Within PBEsol, a nitrogen-on-carbon substitution (N_C) (next to 3 Nb and 3 Ta) in TaNb2VC4 in #166 (1-in-16 replacement) is found to have a density of states N(E) averaged over approximately E_F ± 0.4 eV of 0.398 states/eV per atom.
Within HSE06, Hg2GeTe4 in I-4 is found to have a theoretical maximum gap around the Fermi energy of 0.871 eV and a theoretical ε(lowest unoccupied) − ε(highest occupied) of 0.871 eV. Experiment gives it a band gap of 0.4 eV (polycrystal, Goldsmid-Sharp estimate from the measured Seebeck maximum).